Calculated properties

C2LiNa (Imm2) / PBE (remark: without LO-TO splitting) / highest phonon wavenumber at q = 0 (without LO–TO splitting): 1874 cm^-1
GeSi12Sn (R3m), +1.5% biaxial strain in the (0001) plane / PBEsol / V/N: 21.6 Å3/atom
trigonal Te (P3121) / CHGNet 0.3.0 (machine-learned potential) (remark: doubtful: it relaxed to a cell whose proportions differ from the given one's by over 8%) / V/N: 38.3 Å3/atom [expt.: volume = 33.94 Å³/atom (diffraction)]
AlGa3N8Y4 (P3m1) / PET-OMat-S (machine-learned potential) / formation energy from the elements: -1.00 eV atom⁻¹